Simulation summary

r2SCAN meta-GGA predicts that Tc2P3 in C2/m has a volume of 14.3 Å³ per atom.
r2SCAN meta-GGA predicts that rhombohedral Au₈Al₃ in R3̄c, #167 has a volume of 16.8 Å³ per atom.
r2SCAN+rVV10 gives tetragonal Cu₆TaVTe₈ in P4̄m2, #115 a volume of 25.3 Å³ per atom.
r2SCAN+rVV10 predicts that rhombohedral YScBiTe in R3m, #160 has a volume of 28.3 Å³ per atom.
Experiment gives C4H14Cl4CuN2 (P21/c) a volume of 10.38 Å³/atom (295 K, diffraction). r2SCAN+rVV10 predicts that monoclinic C₄H₁₄Cl₄CuN₂ in P2₁/c, #14 has a volume of 9.9 Å³ per atom.
r2SCAN meta-GGA gives La3Pd4Ge4 in Immm a volume of 21.4 Å³ per atom.
r2SCAN meta-GGA predicts that orthorhombic ZnBiP₁₄ in Pnma, #62 has a volume of 21.2 Å³ per atom.
r2SCAN meta-GGA gives tetragonal Y₂CuIn in P4/mmm, #123 a volume of 23.7 Å³ per atom.